DFT results

According to r2SCAN+rVV10, rock-salt ScN has a V/N of 11.3 Å^3/atom. When it is measured, the volume is 10.94 Å³/atom (diffraction).